First-principles data

At the PBE level, the Cu_Zn defect in trigonal CdHgZnS3 (P3m1) (biaxially strained by +2% in the ordered crystal's own (0001) plane, 1 out of 4) shows a calculated widest gap near the Fermi level of 0.365 eV and a calculated gap between filled and empty levels of 0.000 eV.
According to r2SCAN, the Sn_As defect in monoclinic Al6AsP2Sb3 (Cm) (site fraction 1/4) has a calculated widest gap near the Fermi level of 0.864 eV and a calculated gap between filled and empty levels of 0.000 eV.
At the HSE03 level, the Cl_F defect in tetragonal KHF2 (site fraction 1/16) shows a calculated widest gap near the Fermi level of 7.217 eV and a calculated gap between filled and empty levels of 7.217 eV.
At the PBE level, the v_Ba^× defect in cubic Ba2ZrTiO6 (Fm-3m) (calculated in a cell of 40 atoms) (remark: doubtful: the moment doesn't fit the electron count, so bands are partly filled on this k-mesh) shows a calculated widest gap near the Fermi level of 2.553 eV and a calculated gap between filled and empty levels of 0.000 eV. In experiments on undoped Ba2ZrTiO6 (alloy, Pm-3m), the band gap is 3.3 eV (diffuse reflectance).